First-principles data

Calculations on LiOPrS (No. 129) with PBEsol yield an atomic volume of 16.0 Å³ per atom.
With PBEsol, we obtain for HfMoN4Ti2 (No. 156) (at 3 GPa) an atomic volume of 9.8 Å³ per atom.
With PBEsol, we obtain for ordered HgS0.5Se0.5 (No. 8) (+2.4% biaxial strain in the (001) plane) an atomic volume of 27.7 Å³ per atom.
Calculations on Co4NiSn10 (No. 139) with SevenNet-l3i5 (machine-learned potential) yield an atomic volume of 20.5 Å³ per atom.
Calculations on Au2CuSn (No. 187) with PET-OMat-S (machine-learned potential) (remark: doubtful: it relaxed to a cell whose proportions differ from the given one's by over 8%) yield an atomic volume of 20.6 Å³ per atom.
Calculations on Mo3S6Se2W (No. 187) (+2.25% uniaxial strain along [11-20]) with GFN1-xTB (tight binding) yield an atomic volume of 18.3 Å³ per atom.
With PBEsol, we obtain for AsCo2In (No. 4) an atomic volume of 13.9 Å³ per atom.
With PBEsol, we obtain for Se3W (No. 221) an atomic volume of 29.2 Å³ per atom.
Calculations on cubic perovskite O3PbSn (at 2.5 GPa) with PBEsol yield an atomic volume of 13.3 Å³ per atom. Measurements on O3PbSn (Fd-3m) at ambient pressure find a volume of 15.39 Å³/atom (diffraction).
With GFN1-xTB (tight binding), we obtain for ordered Si0.5Ge0.25Sn0.25 (No. 156) (-1.5% biaxial strain in the (0001) plane) an atomic volume of 24.4 Å³ per atom.
With PET-OMAD-S (machine-learned potential), we obtain for Ga4InN6Y (No. 8) an atomic volume of 13.0 Å³ per atom.
Calculations on wurtzite CSn with PET-MAD-S 1.6 (machine-learned potential) yield an atomic volume of 16.1 Å³ per atom.
With PBE, we obtain for CsNbO3 (No. 160) an atomic volume of 15.9 Å³ per atom. In the lab, CsNbO3 (P21/c) shows a volume of 18.67 Å³/atom (diffraction).
With MACE-MPA-0 (machine-learned potential), we obtain for Al3Co3TaTi (No. 25) (at 6 GPa) (remark: doubtful: it relaxed to a cell whose proportions differ from the given one's by over 8%) an atomic volume of 13.1 Å³ per atom.
Calculations on chalcopyrite CuGaSe2 (I-42d) (+1% uniaxial strain along [110]) with MACE-MPA-0 (machine-learned potential) yield an atomic volume of 22.8 Å³ per atom. Measurements on unstrained CuGaSe2 (I-42d) find a volume of 21.76 Å³/atom (293 K, diffraction).
With LDA, we obtain for AlAs2In2P (No. 8) an atomic volume of 24.6 Å³ per atom.